Computed values

| Crystal | Space group | System | experiment | Method | Remark | Top optical phonon [cm⁻¹] |
|---|---|---|---|---|---|---|
| RaBaSe2 | R-3m, rhombohedral | - | - | r2SCAN | without LO-TO splitting | 134 |
| AgCuIn2Te4 | I-4, tetragonal | P = 4 GPa | - | PET-OMat-S+D3(BJ) (machine-learned potential) | without LO-TO splitting | 202 |
| orthorhombic perovskite magnesium metatitanate | - | - | MgTiO3 (R-3): highest zone-centre phonon 714 cm⁻¹ (powder, 293 K, Raman spectroscopy) | PBEsol | without LO-TO splitting | 780 |
| Sc2CF2 | R-3m, rhombohedral | - | - | rVV10 | without LO-TO splitting | 651 |
| Cd4Mg2Se3STe2 | C2, monoclinic | - | - | PBEsol | without LO-TO splitting | 312 |
| BaZrO3 (BZO) | P63/mmc, hexagonal | - | BaZrO3 (cubic perovskite, Pm-3m): highest zone-centre phonon 520 cm⁻¹ (ceramic, IR spectroscopy) | PBEsol | without LO-TO splitting | 825 |
| Pd3In | Pm-3m | - | - | r2SCAN | without LO-TO splitting | 196 |
| CaCdBr2 | R-3m, rhombohedral | - | - | r2SCAN | without LO-TO splitting | 242 |